Task: estimate the MS-PBEl result for FrRuCl2F4 (#2) (remark: not the ground state).
Answer: theoretical band gap 1.27 eV

Task: estimate the HSE06 result for SrGeTe2 (R-3m).
Answer: theoretical band gap 2.03 eV

Task: estimate the TM result for LaFeIrSi2 (I-4m2).
Answer: theoretical band gap 0.00 eV

Q: What does mBJ give for KBeSb (#194)?
A: The theoretical band gap is 1.63 eV.

Q: What does optB88-vdW+U give for VInPF6 (#143)?
A: The theoretical band gap is 2.82 eV.

Q: What does SCAN give for TiTaCu (#129) (with the lattice vectors of TiWCu)?
A: The theoretical band gap is 0.00 eV.

Task: estimate the r2SCAN result for SrZnSi2N4 (#82).
Answer: theoretical band gap 2.28 eV

Task: estimate the LDA result for KLi2Bi (#166).
Answer: theoretical band gap 0.14 eV

In experiments on BeO (P63mc), the band gap is 10.59 eV (ground-state structure, not zinc-blende; at Γ).
Task: estimate the revM11 result for wurtzite BeO (P63mc).
Answer: theoretical band gap 15.72 eV

Task: estimate the HSE06 result for D03 Fe3Ge (-1.2% strain applied along the [111] axis).
Answer: theoretical band gap 0.00 eV

Measurements on unstrained ScCuO2 (3-layer polytype, R-3m) find an optical gap of 3.88 eV (powder, UV-vis absorption spectra).
Q: What does r2SCAN0 give for 3R-ScCuO2 (+1.5% biaxial strain parallel to (11-20))?
A: The theoretical band gap is 4.58 eV.

Q: What does HSE06 give for NbTi2Mo (#225)?
A: The theoretical band gap is 0.00 eV.

Q: What does HSE06 give for Al4AsSbBi2 (#10)?
A: The theoretical band gap is 0.00 eV.

Q: What does HSE06 give for MgZr (P4/nmm)?
A: The theoretical band gap is 0.00 eV.

Q: What does HSE06 give for CdHg3SeTe3 (#38)?
A: The theoretical band gap is 0.19 eV.

In experiments on unstrained PdP2 (C2/c), the band gap is 0.65 eV.
Q: What does LDA give for palladium diphosphide (#15) (with the lattice vectors of NiP2)?
A: The theoretical band gap is 0.35 eV.

When SiO2 (amorphous, fused silica) is measured, the band gap is 9.0 eV (298 K).
Task: estimate the r2SCAN result for silicon dioxide (#1).
Answer: theoretical band gap 6.52 eV

Task: estimate the r2SCAN result for TiVC (I-42d).
Answer: theoretical band gap 0.00 eV

Task: estimate the HSE06 result for H4SnNCl3 (#146).
Answer: theoretical band gap 3.53 eV

Q: What does HSE06 give for Ba2SiGeO6 (#4)?
A: The theoretical band gap is 5.72 eV.

Q: What does r2SCAN give for Ga3AlAs3N (#25)?
A: The theoretical band gap is 0.00 eV.

Task: estimate the HSE06 result for AuIn3As2Te2 (P-4m2) (at 8 GPa).
Answer: theoretical band gap 0.34 eV

Q: What does revPBE0 give for TiPdGe (#216) (+1.5% biaxial strain parallel to (110))?
A: The theoretical band gap is 1.50 eV.

Q: What does HSE06 give for Ta2PdAuAl2 (C2/m)?
A: The theoretical band gap is 0.00 eV.

Task: estimate the HSE06 result for HfNbMo2 (#6).
Answer: theoretical band gap 0.00 eV

Task: estimate the HSE06 result for GaAlS2Se (#8) (-2.4% strain applied along the [010] axis).
Answer: theoretical band gap 3.01 eV

Q: What does HSE06 give for CaNiF6 (#148) (+1.5% strain applied along the [1-100] axis)?
A: The theoretical band gap is 4.33 eV.

Task: estimate the evGW0@r2SCAN result for SrAg2PbCl6 (#148) (4.5 GPa).
Answer: theoretical band gap 5.06 eV

Q: What does DD-RSH-CAM give for Hf3TiO8 (#121)?
A: The theoretical band gap is 6.55 eV.

Q: What does LDA give for PtNi4 (#87)?
A: The theoretical band gap is 0.00 eV.

Task: estimate the HSE06 result for Al2S2Se (#109).
Answer: theoretical band gap 3.85 eV

Q: What does PBEsol give for AlB3P2Sb2 (#35)?
A: The theoretical band gap is 0.00 eV.